{"formula": "orthorhombic Pb3TiZr2O9", "sg": "Cmmm, no. 65", "case": "at 6 GPa", "xc": "DFT-r2SCAN", "average volume per atom [Å³/atom]": 13.3}
{"formula": "orthorhombic CuAlNBr", "sg": "I2_12_12_1, no. 24", "case": "-0.8% biaxial strain parallel to (001)", "xc": "PET-MAD-S 1.6 (machine-learned potential)", "average volume per atom [Å³/atom]": 16.2}
{"formula": "monoclinic SnSi2O6", "sg": "C2, no. 5", "case": "at 3 GPa", "xc": "rigid-ion Morse (force field)", "average volume per atom [Å³/atom]": 13.3}
{"formula": "rhombohedral Mg2TiZrO6", "sg": "R3, no. 146", "xc": "MACE-MPA-0 (machine-learned potential)", "average volume per atom [Å³/atom]": 11.3}
{"formula": "hexagonal-diamond Ge", "sg": "P63/mmc", "xc": "Tersoff (force field)", "average volume per atom [Å³/atom]": 22.6, "experimental value": "Ge (Fd-3m): volume = 22.64 Å³/atom (298 K, diffraction)"}
{"formula": "rhombohedral Li2MnTa3O8", "sg": "R3m, no. 160", "xc": "SevenNet-l3i5 (machine-learned potential)", "average volume per atom [Å³/atom]": 11.9}
{"formula": "Ga2AlSbAs2", "sg": "Imm2", "xc": "RPBE", "average volume per atom [Å³/atom]": 26.5}
{"formula": "NiPS3", "sg": "C2/m", "xc": "rev-vdW-DF2", "average volume per atom [Å³/atom]": 18.1}
{"formula": "tetragonal ordered HgS0.8Te0.2", "sg": "I-4m2, no. 119", "xc": "Stillinger-Weber (force field)", "average volume per atom [Å³/atom]": 26.6}
{"formula": "orthorhombic K4ZnP2", "sg": "C222_1, no. 20", "case": "+3% biaxial strain parallel to (001)", "xc": "PET-OMAD-S+D3(BJ) (machine-learned potential)", "average volume per atom [Å³/atom]": 29.6, "experimental value": "unstrained K4ZnP2 (R-3m): volume = 34.53 Å³/atom (diffraction)"}
{"formula": "orthorhombic PbBr2", "sg": "Pnma, no. 62", "xc": "rev-vdW-DF2", "average volume per atom [Å³/atom]": 36.4}
{"formula": "cubic PbHfO3", "xc": "revTPSS", "average volume per atom [Å³/atom]": 14.1, "experimental value": "PbHfO3 (Pbam): volume = 13.97 Å³/atom (diffraction)"}
{"formula": "YSc2GaN4", "sg": "P1", "xc": "DFT-PBEsol", "average volume per atom [Å³/atom]": 11.8}
{"formula": "orthorhombic TiPtCuAl3", "sg": "Amm2, no. 38", "case": "at 3 GPa", "xc": "PET-MAD-S 1.6 (machine-learned potential)", "average volume per atom [Å³/atom]": 14.2}
{"formula": "InB3P4", "sg": "P-43m", "xc": "SCAN", "average volume per atom [Å³/atom]": 14.7}
{"formula": "trigonal SnSi5", "sg": "P3m1, no. 156", "case": "+0.5% biaxial strain parallel to (0001)", "xc": "GFN1-xTB (tight binding)", "average volume per atom [Å³/atom]": 23.6}